{"formula": "KCdYF6", "sg": "P312", "xc": "DSH", "calculated E_g [eV]": 11.48}
{"formula": "ZnSc2SeS3", "sg": "Cm", "case": "with the lattice vectors of ZnGa2SeS3", "xc": "r2SCAN", "static dielectric constant": 9.4}
{"formula": "Ba2SrCu3O6", "sg": "C2/m", "case": "+0.8% biaxial strain in the (100) plane", "xc": "PBEsol", "remark": "without LO-TO splitting", "highest optical phonon frequency at Γ [cm^-1]": 446}
{"formula": "VW3CN3", "sg": "Amm2", "xc": "MACE-MPA-0 (machine-learned potential)", "remark": "without LO-TO splitting", "highest optical phonon frequency at Γ [cm^-1]": 570}
{"formula": "Pb5C4Ge", "sg": "I-4m2", "case": "(001) biaxial strain, ε = -0.5%", "xc": "PET-OMat-S (machine-learned potential)", "energy relative to the unstrained structure [meV per atom]": 0.326, "mean biaxial stress (tension positive) [GPa]": -0.484}
{"formula": "AlP (aluminium phosphide)", "sg": "P42/mnm", "xc": "HSEsol", "calculated minimum direct energy gap [eV]": 2.502, "expt.": "AlP (cubic, F-43m): smallest direct gap = 3.6 eV (4.2 K, at Γ point)"}
{"formula": "Hf4AuC2P", "sg": "P-6m2", "xc": "PET-OMat-S (machine-learned potential)", "single-crystal elastic constant C44 [GPa]": 85.19, "Poisson's ratio (Voigt–Reuss–Hill average)": 0.280, "longitudinal wave speed c_L in a polycrystal [km/s]": 4.729, "isotropic aggregate V_S [km/s]": 2.615, "Θ_D (elastic) [K]": 345.1}
{"formula": "Al2B3N5", "sg": "I-4m2", "case": "at 8 GPa", "xc": "PBEsol", "V/N [Å³/atom]": 7.3}
{"formula": "Sc2HfP2", "sg": "Immm", "xc": "HSE06", "Θ_D (elastic) [K]": 358.5}
{"formula": "Fr3OI", "sg": "P63/mmc", "xc": "HISS", "calculated E_g [eV]": 2.81}
{"formula": "CuGaZn", "sg": "P4/nmm", "xc": "r2SCAN", "average DOS within approximately ±0.2 eV of the Fermi level [states/eV per atom]": 0.306, "polarization-averaged intraband plasma energy [eV]": 8.746, "Drude ħω_p (ab-plane component) [eV]": 9.069, "unscreened plasma frequency along c [eV]": 8.063, "mean ρ_0 × λ over crystal directions [10⁻¹⁶ Ω m²]": 8.104, "ρλ figure of merit for basal-plane transport [10⁻¹⁶ Ω m²]": 7.606}
{"formula": "CsSrInBr6", "sg": "P312", "xc": "PBEsol", "remark": "without LO-TO splitting", "highest optical phonon frequency at Γ [cm^-1]": 180}
{"formula": "Be3N2", "sg": "P63/mmc", "case": "+2.4% biaxial strain in the (0001) plane, other dimensions held", "xc": "r2SCAN", "energy relative to the unstrained structure [meV per atom]": 14.36, "mean biaxial stress (tension positive) [GPa]": 13.37}
{"formula": "YHfPt4Ge2", "sg": "P-6m2", "xc": "HSE06", "average DOS within approximately ±0.2 eV of the Fermi level [states/eV per atom]": 0.135}
{"formula": "RuPtO4", "sg": "Cmmm", "xc": "HSE06", "highest spin moment of any atom [Bohr magnetons]": 1.254}
{"formula": "In2Ga2Te5Se", "sg": "Cm", "xc": "r2SCAN+D3(BJ)", "V/N [Å³/atom]": 31.2}
{"formula": "2H-zinc(II) sulfide", "case": "+1.5% [1-100] uniaxial strain", "xc": "PET-OMat-S (machine-learned potential)", "V/N [Å³/atom]": 20.4, "expt.": "unstrained ZnS (P63mc): volume = 19.81 Å³/atom (diffraction)"}
{"formula": "TiSe (titanium monoselenide)", "sg": "Pm-3m", "xc": "PBEsol", "λ_ep": 0.355, "conduction-electron mean free path at 300 K [nm]": 7.132}
{"formula": "CaMg3Sb2N6", "sg": "P1", "xc": "r2SCAN", "remark": "doubtful: two programs disagree under PBEsol", "formation energy from the elements [eV per atom]": -0.55}
{"formula": "LuMn2Ge2", "sg": "Fmmm", "xc": "r2SCAN-L", "magnetic moment [μ_B/atom]": 0.81}
{"formula": "MgGeN2", "sg": "R3m", "xc": "PBEsol", "frequency of the lowest Γ-point optical mode (negative values denote imaginary frequencies) [cm^-1]": 150.6, "κ_l,avg (300 K) [W/m-K]": 47.72, "in-plane (⊥ c) lattice thermal conductivity at 300 K [W/m-K]": 54.16, "lattice thermal conductivity parallel to c (300 K) [W/m-K]": 34.85, "average lattice thermal conductivity of the isotopically pure crystal at 300 K [W/m-K]": 53.81}
{"formula": "NbRhIr2", "sg": "P4/mmm", "xc": "HSE06", "formation energy from the elements [eV per atom]": -0.76}
{"formula": "Hf2TiNbN4", "sg": "P3m1", "xc": "r2SCAN", "formation energy from the elements [eV per atom]": -1.68}
{"formula": "Ti2NiAu", "sg": "P4mm", "case": "+2.4% equibiaxial strain in (100), other strain components zero", "xc": "HSE06", "average DOS within approximately ±0.2 eV of the Fermi level [states/eV per atom]": 0.505, "Fermi velocity averaged over the Fermi surface [10⁵ m/s]": 4.127, "energy relative to the unstrained structure [meV per atom]": 17.74, "mean biaxial stress (tension positive) [GPa]": 7.428}
{"formula": "LaSc2LuO6", "sg": "P3m1", "case": "with the lattice vectors of LaY2LuO6", "xc": "r2SCAN+D3(BJ)", "remark": "without LO-TO splitting", "highest optical phonon frequency at Γ [cm^-1]": 661}
{"formula": "GaAl3N4", "sg": "P-4m2", "xc": "evGW0@PBEsol", "calculated E_g [eV]": 4.60, "expt.": "GaAl3N4 (alloy, P63mc): band gap = 5.2 eV (film, doped, 295 K, photoluminescence)"}
{"formula": "HgZn3S4", "sg": "P-4m2", "xc": "rSCAN", "formation energy from the elements [eV per atom]": -0.78}
{"formula": "Hg3Zn4Se7", "sg": "R3", "xc": "DD-r2SCANH", "calculated E_g [eV]": 1.25}
{"formula": "BaPdGe3", "sg": "I4mm", "case": "-3% uniaxial strain along [110]", "xc": "SevenNet-l3i5 (machine-learned potential)", "frequency of the lowest Γ-point optical mode (negative values denote imaginary frequencies) [cm^-1]": 57.78}
{"formula": "BeCuGaSe3", "sg": "Cm", "xc": "PBEsol", "Θ_D (elastic) [K]": 321.6}
{"formula": "Ta2ZnGa3", "sg": "R-3m", "xc": "HSE12s+SOC", "calculated E_g [eV]": 0.00}
{"formula": "Au2AgSn", "sg": "P4/mmm", "xc": "PET-OMat-S (machine-learned potential)", "G_H [GPa]": 16.23, "modulus of elasticity (Hill average) [GPa]": 45.89, "single-crystal elastic constant C11 [GPa]": 91.43, "single-crystal elastic constant C12 [GPa]": 83.17, "single-crystal elastic constant C13 [GPa]": 80.91, "single-crystal elastic constant C33 [GPa]": 144.5}